With vdW-DF-C09, we obtain for Au1 Bi1 S2 (Amm2) a formation energy of -0.18 eV per atom.
Calculations on Nb2GeO6 (P-3m1) with PBEsol (remark: doubtful) yield an electron effective mass of 1.29 electron masses.
Calculations on a 2D sheet of Cd1 Cl2 with PBEsol yield an electron affinity of 3.94 eV.
Calculations on tetragonal BiOBr (P4/nmm) with optB88-vdW yield a lowest optical phonon at the zone centre (negative if imaginary) of 55.07 cm⁻¹.
With r2SCAN, we obtain for Ni2 Pd1 Pt1 Si4 (Pm) a volume of 13.4 Å³ per atom.
With rev-vdW-DF2, we obtain for As1 Fe1 Li1 (P4/nmm) a density of states within about 0.2 eV of the Fermi level of 0.620 states/eV per atom, a spin polarisation near the Fermi level of -36.15 % and a largest spin moment on one atom of 0.309 μB.
With PBE, we obtain for Ni1 V2 (Fm3̄m) a volume of 14.5 Å³ per atom.
Calculations on Cd1 Ni1 O4 (Amm2) (under an applied pressure of 10 GPa) with PBE+D3(BJ) yield a density of states within about 0.2 eV of the Fermi level of 0.471 states/eV per atom, a spin polarisation near the Fermi level of -16.14 % and a largest spin moment on one atom of 0.149 μB.
With PBEsol, we obtain for wurtzite InN (P63mc) (remark: without LO-TO splitting) a highest zone-center phonon of 561 cm⁻¹. In the lab, InN (F-43m) shows a highest zone-centre phonon of 457 cm⁻¹ (film, Raman scattering).
With LAK, we obtain for Cd1 Mn1 Se2 (C2/m) (+1% biaxial strain parallel to (010)) a magnetic moment of 0.00 μB per atom.
With PET-OMAD-S+D3(BJ) (machine-learned potential), we obtain for Mg1 Se4 Sn1 Zn1 (Ama2) a transverse speed of sound in a polycrystal of 1.898 km/s and an elastic Debye temperature of 215.7 K.
Calculations on Hg1 S6 Zn5 (P3m1) with SevenNet-0 (machine-learned potential) yield a formation energy of -0.68 eV per atom.
Calculations on ScRe6Ge6 (P6/mmm) with MACE-MPA-0 (machine-learned potential) yield a volume of 16.0 Å³ per atom.
Calculations on Ni1 Pt1 (P6̄m2) (uniaxial [0001] strain of +1.2%) with PBEsol yield a volume of 13.1 Å³ per atom.
With PBE, we obtain for Nb1 P2 Ta1 (Imm2) (shear strain of +4.5% between the [010] and [001] directions) a mean distance to the nearest neighbour of 2.518 Å, a shortest distance from Ta to its first shell of neighbours of 2.502 Å and a longest distance from Ta to its first shell of neighbours of 2.573 Å.
Calculations on Ti8Si5Ge3 (Pm) (+2% biaxial strain in the (001) plane, other dimensions held) with PBEsol yield a density of states within about 0.4 eV of the Fermi level of 0.624 states/eV per atom and a mean in-plane stress, positive in tension of 6.222 GPa.
Calculations on Ni7Ge2Si2 (P3m1) with PET-OMat-S (machine-learned potential) yield a formation energy of -0.34 eV per atom.
Calculations on Fe6 Se5 Te1 (R3) with PBE yield a volume of 17.8 Å³ per atom.
With PBEsol, we obtain for MnFe2 (C2/m) (-1.5% uniaxial strain along [100]) (remark: doubtful) a volume of 10.3 Å³ per atom.
Calculations on Mn1 Zn3 (P6̄m2) with PBE (remark: not the ground state) yield a volume of 13.9 Å³ per atom. Experimentally, Mn1 Zn3 (Pm-3m) has a volume of 14.38 Å³/atom (diffraction).
With vdW-DF-cx, we obtain for Se1 Te2 Zn3 (Cmc2₁) a hole mass (harmonic mean over directions) of 0.202 m_e.
With LDA, we obtain for L12 PtNi₃ a density of states within about 0.2 eV of the Fermi level of 1.702 states/eV per atom, a spin polarisation near the Fermi level of -50.39 % and a largest spin moment on one atom of 0.584 μB.
With r²SCAN+D3(BJ), we obtain for Mo4 S5 Se3 (Cm) (-3.6% biaxial strain parallel to (100)) (remark: doubtful) an electron effective mass of 0.48 electron masses.
With r2SCAN, we obtain for AuInCr4Se8 (F-43m) (on the lattice of AuInCr4S8) a density of states within about 0.4 eV of the Fermi level of 0.057 states/eV per atom, a spin polarisation near the Fermi level of 16.97 % and a largest spin moment on one atom of 2.685 μB.